Q: What does r2SCAN+rVV10 give for the band of the bend of OH bonded to Hf and Si (one mode per cell) at the reacting site after the step Hf-O-H* + SiCl4 → Hf-O-SiCl3* + HCl (earlier: HfCl4 binds at O-H and loses Cl as HCl, then H2O replaces the grafted group's Cl with OH, releasing HCl (three times)) on Q³ α-cristobalite SiO2(101) surface (4.9 SiOH nm⁻²) (1.6 nm² cell) (remark: such values missed their lab check in r2SCAN+rVV10; the product may have lower forms)?
A: The harmonic wavenumber is 1018 cm-1.

Q: What does ωB97M-V//ωB97X-D3(BJ) give for gaseous GaH2(OH) (name: dihydrido(hydroxo)gallium)?
A: The Ga 4p share of the extra electron's orbital in the relaxed anion is 62 %, the Ga 4s share of the extra electron's orbital in the relaxed anion is 15 %, the H 1s share of the extra electron's orbital in the relaxed anion is 9 %, the O 2p share of the extra electron's orbital in the relaxed anion is 8 %, the share of the extra electron's orbital in the relaxed anion that lies outside the free atoms' occupied shells is 6 % and the root-mean-square radius of the extra electron's orbital in the relaxed anion is 2.1 Å.

Q: What does PBE0-D3(BJ)/SMD//B3LYP-D4 give for hydrolysis of the Si–N bond in the SiCN cluster model Si(CH3)(OH)2-NHSiH3 by H2O in aqueous solution (3 further explicit waters, in pure water, associative path) (remark: this method missed its lab check)?
A: The Gibbs energy of the reactant complex relative to the separated reactants (25 °C) is 12.2 kJ/mol, the Gibbs energy of the intermediate relative to the separated reactants (adduct, 25 °C) is 94.3 kJ/mol and the Gibbs energy of the product complex relative to the separated reactants (25 °C) is -20.5 kJ/mol.

Task: estimate the BEEF-vdW on rev-vdW-DF2 geometries result for an ordered monolayer of the sulfonic acid C12H26O3S (R-SO3H → RSO3* + ½ H2, R = dodecyl) on bare Mo(110) (4.09 molecules per nm², 2 per cell) (remark: this kind of calculation missed its lab check; such changes were mostly too negative).
Answer: change in work function on coating -2.71 eV

Task: estimate the r2SCAN+rVV10//rev-vdW-DF2 result for a NH3 adsorbate layer on Si-terminated IrSi(011), indexed with b < a < c (1.57 nm² cell) (remark: not checked against measurements).
Answer: mean adsorption energy per adsorbate (negative if bound) (0.6 per nm²) -1.49 eV, mean adsorption energy per adsorbate (negative if bound) (2.5 per nm²) -1.29 eV and mean adsorption energy per adsorbate (negative if bound) (3.8 per nm²) -1.04 eV

Q: What does RPBE ΔSCF on r2SCAN+rVV10 geometries give for a C atom (in C9H15Pt; bonded to 2 H and C, and to Ir of the surface) of the adsorbed product of the step Pt(MeCp)Me3 → C9H15Pt* + H* (Pt(MeCp)Me3 dissociates at a C-H bond of the ring's methyl) on Ir(111) slab with a p(2×2) array of O adatoms in threefold fcc positions (¼ monolayer) (coverage 0.98 per nm²) (remark: its lab check passed, but had no case like this; the product may have lower forms)?
A: The core-level C 1s binding energy (from the Fermi level, calibrated to one measured line) is 283.63 eV.

Task: estimate the transition-state theory with Eckart tunneling on PBE0-D3(BJ)//ωB97X-D3(BJ) result for the gas-phase reaction Hf(CH3CH(CH3)O)4 + SiH3OH → Hf(CH3CH(CH3)O)3(OSiH3) + CH3CH(CH3)OH (second reactant: a molecular model of a lone silanol, in its smallest model; surface modeled: silica) (remark: not checked against measurements; overstated, as the saddle lies below the reactants).
Answer: log10 of the rate constant in cm³ molecule⁻¹ s⁻¹ (100 °C, high-pressure limit) -11.8, log10 of the rate constant in cm³ molecule⁻¹ s⁻¹ (200 °C, high-pressure limit) -12.9, log10 of the rate constant in cm³ molecule⁻¹ s⁻¹ (300 °C, high-pressure limit) -13.6 and log10 of the rate constant in cm³ molecule⁻¹ s⁻¹ (400 °C, high-pressure limit) -14.1

Q: What does ωB97X-D3(BJ) give for gaseous AlH2(NCO) (name: dihydrido(isocyanato)aluminium)?
A: The Al-H distance (center to ligand) is 1.572 Å, the Al-N distance is 1.773 Å, the H-Al-H angle is 125 degrees and the H-Al-N angle is 118 degrees.

Task: estimate the HSE06 hybrid DFT result for an iron interstitial defect (Fe_{i}) in wurtzite gallium mononitride (space group P63mc) (charge +2, spin 2, about Cs symmetry, nucleus: Fe with 3 N at 1.93 to 2.08 Å and 6 Ga at 2.31 to 2.60 Å, part of the defect and with the most spin) (remark: transition-metal guests' couplings missed their lab check; the orbital term is left out, and may be large).
Answer: isotropic ⁵⁷Fe hyperfine coupling a -15.3 MHz and axial ⁵⁷Fe hyperfine coupling b (A∥ = a + 2b) 5.16 MHz

Q: What does HSE06 ΔSCF on r2SCAN geometries give for a silicon-on-arsenic substitution (SiAs) in cubic boron monoarsenide (charge -1, atom: As with 4 B at 2.07 Å, 3.4 Å from the defect) (remark: such values missed their lab check)?
A: The core-level As 3d binding-energy shift (relative to the perfect crystal) is -0.47 eV.

Task: estimate the CCSD(T)//ωB97X-D3(BJ) result for the gas-phase dissociative electron attachment e⁻ + WCl2(NH2) → WCl2⁻ + NH2 (remark: not checked against measurements; a ground state's spin is unsure).
Answer: thermochemical threshold energy at 0 K 2.17 eV

Task: estimate the r2SCAN+rVV10 result for the etch reaction ZnF2(s) + Hacac(g) → ZnF(acac)(g) + HF(g) of bulk crystalline ZnF2 (space group P42/mnm).
Answer: overall reaction energy per atom removed 2.31 eV

Task: estimate the HSE06 on r2SCAN geometries result for an O atom (bonded to 3 Ga; 2.88 Å from the defect) at interstitial H (charge -1; as H on metal; nearest metals Ga at 1.6 Å, Ga at 1.9 Å, Ga at 2.8 Å, Ga at 2.9 Å and Ga at 2.9 Å) in a-Ga2O3 (remark: such values missed their lab check; a learned potential made the glass; usually not the lowest form at this charge).
Answer: quadrupole coupling C_Q of ¹⁷O 6.01 MHz

Q: What does r2SCAN meta-GGA give for nitrogen substituting for oxygen in amorphous indium gallium oxide with In:Ga = 1:5 (at an O site originally bonded to Ga at 1.87 Å, Ga at 1.91 Å, Ga at 1.92 Å) (remark: a learned potential made the glass; not checked against measurements, and a related check on crystals missed; one site in one model)?
A: The reaction energy of filling the O vacancy (negative if favourable) (from ½N2, charge 0 when empty and -1 when filled, Fermi level at the conduction band minimum) is -0.10 eV and the reaction energy of filling the O vacancy (negative if favourable) (from ½N2, charge +2 when empty and -1 when filled, Fermi level at the conduction band minimum) is 0.59 eV.

Q: What does ωB97M-V//ωB97X-D3(BJ) give for the gas-phase dissociation HI⁻ (in loosely held pieces) → I⁻ + H (remark: not checked against measurements)?
A: The dissociation energy at 0 K is 0.16 eV.

Task: estimate the optB88-vdW//rev-vdW-DF2 result for β-dimolybdenum nitride (remark: not checked against measurements; has imaginary modes).
Answer: formation energy -0.4 eV per atom
In the lab, Mo2N (I41/amd) shows a formation enthalpy of -69.61 kJ/mol (powder, 298 K, combustion calorimetry).

Q: What does r2SCAN+rVV10 on rev-vdW-DF2 geometries give for an ordered monolayer of the carboxylic acid C3H6O2 (R-COOH → RCOO* + ½ H2, R = ethyl) on bare W(110) surface (remark: not checked against measurements; a small difference, which magnifies errors; at one density or more, a carboxylate has bent over, and binds through its carbon too)?
A: The reaction energy per added molecule (on going from 3.54 to 4.04 per nm², negative if favourable) is -2.2 eV.

Task: estimate the DFT (PBEsol) result for tetragonal (P42/nmc) HfO2 with Sc on 6.25% of the cation sites and compensating vacancies on 1.56% of the O sites (clamped to the polar phase's (111) plane at -3% biaxial strain, in its own lowest orientation, one quasi-random Hf30Sc2O63 cell) (remark: the same calculation in r2SCAN+rVV10 missed its lab check; the tetragonal cell is distorted, and is tetragonal only on average).
Answer: mean static permittivity (at fixed strain) 21.2, static permittivity normal to the film (at fixed strain, with its fourfold axis at about 55° to the film's normal) 18.1, lowest principal static permittivity (at fixed strain) 16.6, middle principal static permittivity (at fixed strain) 20.7 and highest principal static permittivity (at fixed strain) 26.2

Task: estimate the DFT-LDA result for ZnO:Se (wurtzite, 8.33% of anion sites substituted) (stress-free, Zn48O44Se4 cell) (remark: not checked against measurements).
Answer: longitudinal sound speed along c at open circuit 6.39 km/s

Task: estimate the scalar-relativistic r2SCAN result for an isolated pair of neutral Co and Lu atoms (lowest electronic state found).
Answer: energy of the next electron configuration found above the lowest (1.4 Å apart) 0.83 eV, energy of the next electron configuration found above the lowest (1.5 Å apart) 0.94 eV, energy of the next electron configuration found above the lowest (1.8 Å apart) 0.91 eV and energy of the next electron configuration found above the lowest (2 Å apart) 0.13 eV

Task: estimate the r2SCAN+rVV10 result for Ca/Zr co-substituted wurtzite Al0.75Sc0.25N with cation-site fractions of 4.17% Ca and 4.17% Zr (stress-free, one quasi-random Al32Sc12Zr2Ca2N48 cell, uniform polarization reversal through the layered hexagonal structure) (remark: not checked against measurements).
Answer: switching barrier 102.4 meV per formula unit, energy of the reversed state relative to the start, with the dopants left in place 19.1 meV per formula unit and spontaneous polarization (half the charge switched along c) 109.5 μC/cm²

Task: estimate the PBE0-D3(BJ)/SMD//B3LYP-D4 result for aqueous Si–N hydrolysis of the Si(OH)2F-NHSiH3 cluster model of SiN_x with water as the attacking species (3 further explicit waters, in pure water, associative path) (remark: this method missed its lab check).
Answer: Gibbs energy of the reactant complex relative to the separated reactants (25 °C) 5.4 kJ/mol, Gibbs energy of the first transition state relative to the separated reactants (Si-O forms, 25 °C) 38.4 kJ/mol, Gibbs energy of the first intermediate relative to the separated reactants (adduct, 25 °C) 28.7 kJ/mol, Gibbs energy of the second intermediate relative to the separated reactants (adduct, 25 °C) 43.9 kJ/mol, Gibbs energy of the third transition state relative to the separated reactants (H transfer, 25 °C) 51.3 kJ/mol and Gibbs energy of the third intermediate relative to the separated reactants (adduct, 25 °C) 2.8 kJ/mol

Task: estimate the rev-vdW-DF2//r2SCAN+rVV10 result for the reaction O-H* + HfCp(NMe2)3 → O-Hf(NMe2)3* + CpH (HfCp(NMe2)3 = (cyclopentadienyl)tris(dimethylamido)hafnium) on monoclinic ZrO2(-111), hydroxylated (4.5 bridging OH per nm²) (1.33 nm² cell) (remark: not checked against measurements; other bonds change too).
Answer: reaction energy (from the separated reactants to the adsorbed products) -2.50 eV, reaction energy (from the separated reactants to the separated products) -2.00 eV and desorption energy of the gaseous product 0.50 eV

Task: estimate the ωB97M-V//ωB97X-D3(BJ) result for the decomposition of gaseous CH2FCF2⁻ (loosely associated fragments) into neutral CH2FCF and the F⁻ anion (parent molecule: 1,1,2-trifluoroethyl radical) (remark: not checked against measurements).
Answer: dissociation energy at 0 K 3.39 eV